Task: estimate the LDA result for PdNiSn (P4/nmm).
Answer: density of states within about 0.2 eV of the Fermi energy 0.253 states/eV per atom

Task: estimate the HSEsol result for RuAgZnSn (F-43m) (remark: doubtful: differences from other cells or methods may come from unequal k-meshes, smearings or other settings).
Answer: lowest optical-branch frequency at the BZ center (negative for an imaginary mode) 111.7 cm-1

Q: What does HSE give for Ga2Se3 (I41md) (+1.2% biaxial strain in the (001) plane)?
A: The volume per atom is 29.0 Å^3/atom.
When unstrained Ga2Se3 (Cc) is measured, the volume is 24.56 Å³/atom (diffraction).

Q: What does GGA-PBEsol give for Zn3In2O6 (R3m) (under biaxial strain of +3% in the (0001) plane)?
A: The volume per atom is 13.1 Å^3/atom.

Task: estimate the GGA-PBEsol result for Zn3Cd2In2S8 (F222) (under biaxial strain of -3.6% in the (001) plane).
Answer: strain energy Es 13.35 meV/atom and average of the two in-plane principal stresses (tension taken as positive) -2.755 GPa

Q: What does WC give for SrCaSc4O8 (F-43m) (under biaxial strain of +2.25% in the (110) plane)?
A: The calculated minimum vertical band gap is 3.815 eV.

Q: What does GGA-PBEsol give for K4PdPtS4 (Cm)?
A: The transverse acoustic velocity vT in polycrystalline form is 1.944 km/s and the θD from the mean sound velocity is 223.7 K.

Task: estimate the HSE result for MgZn3S2Se2 (R3m).
Answer: calculated E_gap 2.65 eV

Task: estimate the PET-OMat-S (machine-learned potential) result for Ti2NbSi2 (P4/mbm).
Answer: Voigt–Reuss–Hill shear modulus 96.81 GPa, Hill Young's modulus EH 240.4 GPa, second-order elastic constant C11 309.3 GPa, second-order elastic constant C12 102.6 GPa, second-order elastic constant C13 96.08 GPa and second-order elastic constant C33 212.1 GPa

Task: estimate the PET-OMat-S (machine-learned potential) result for WRh2Ni (I4/mmm).
Answer: incompressibility 270 GPa

Q: What does GGA-PBEsol give for Cu2Sb-type MnAlGe (P4/nmm) (+1% uniaxial strain along [001])?
A: The lowest optical-branch frequency at the BZ center (negative for an imaginary mode) is 125.1 cm-1.

Q: What does Stillinger-Weber (force field) give for Cd3Hg2Zn2Se7 (R3m)?
A: The volume per atom is 26.3 Å^3/atom.